As1 Be1 Ga1 Te1 [P3m1] was studied in r²SCAN+rVV10, where its magnetic moment equals 0.0 μB/atom. Se2 Sn1 [Fd-3m] was studied in r2SCAN, where its bulk modulus equals 37 GPa. In the lab, Hg1 Pd1 (P4/mmm) shows a formation enthalpy of -11.3 kcal/mol. Hg1 Pd1 [P6_3/mmc] was studied in r2SCAN, where its formation energy equals -0.1 eV/atom. Within r2SCAN, the (11-20) surface of MgBe3GeN4 [P3m1] is found to have an ionization potential of 4.9 eV. Mg1 O2 Zn1 [P4/nmm] was studied in G₀W₀@r²SCAN (with r²SCAN's spin-orbit coupling added), where its calculated least direct gap by G0W0 with spin-orbit coupling equals 5.60 eV and its calculated excess of the least direct gap over the band gap by G0W0 with spin-orbit coupling equals 1.14 eV. Within r2SCAN, the (201) surface of TiNbRu2 [Cmmm] is found to have a surface energy of 2.2 J/m2. zinc-blende BeTe (carriers: both) was studied in a model fitted to full electron-phonon transport (PBEsol, on bands fitted to HSE06's, with spin-orbit coupling), where its best power factor with holes, as a mean over directions, by a model fitted to full matrix elements equals 29 μW/(cm K²). Zn3SnGeTe5 [R3m] was studied in HSE06, where its calculated band gap equals 1.3 eV. Within BSE on r²SCAN, K4(O2)F2 [C2/m] is found to have a linear dichroism of the O K edge of 14.80 Mb and a depth of the O K edge's first peak under the conduction band by the Bethe-Salpeter equation of 4.4 eV. B2 Ni1 O6 Si1 [R-3] (temperature: 300, mass of: Ni, mass: 24.3) was studied in Boltzmann equation in r²SCAN+U, with Ni's mass set to 24.3, where its mean width of the phonons, as a share of their frequency, at 300 K by the Boltzmann equation in r2SCAN+U, with one element's mass changed equals 0.61 %, its share of the lattice thermal conductivity that is tunnelling between modes at 300 K by the Boltzmann equation in r2SCAN+U, with one element's mass changed equals 1.06 %, its share of the heat-carrying phonons' scattering that is by four-phonon collisions at 300 K by the Boltzmann equation in r2SCAN+U, with one element's mass changed equals 3.3 % and its free path beyond which half of the heat is carried at 300 K by the Boltzmann equation in r2SCAN+U, with one element's mass changed equals 40.2 nm. Within r²SCAN+rVV10, B2 O8 Sr1 Th2 [R-3m] is found to have a formation energy of -3.4 eV/atom. Within linear response in r²SCAN, Al1 O1 Sc3 [Pm-3m] (spin-orbit: if heavy) is found to have an electron-phonon coupling λ in r2SCAN, with any correction for spin-orbit coupling of 0.41. As measured, TiSnO3 (R-3) has a band gap of 1.82 eV (powder, diffuse reflectance). ilmenite-type TiSnO3 [R-3] was studied in HSE06, where its calculated least direct gap equals 2.65 eV and its calculated band gap with spin-orbit coupling equals 2.17 eV. Al1 Hg2 Rb1 Te4 [P3_121] was studied in r2SCAN, where its density equals 5.70 g/cm³, its energy above competing phases equals 18 meV/atom and its cohesive energy equals 2.37 eV/atom. In the lab, Li3PS4 (amorphous) shows a Young's modulus of 23 GPa (75Li2S-25P2S5 glass, approximate, ultrasonic velocities). Li3PS4 [Pmn21] was studied in r²SCAN+rVV10, where its shear modulus equals 14 GPa and its Young's modulus equals 38 GPa. Within r²SCAN+DMFT at 600 K with no U on the anions, paramagnetic, from the conductivity under 0.5 eV, TlNi2O4 [Fd-3m] (double counting: following, bands: r2scan, kelvin: 600, wavelength: 5000) is found to have a plasma energy of the conductivity under 0.5 eV by DMFT of 2.19 eV.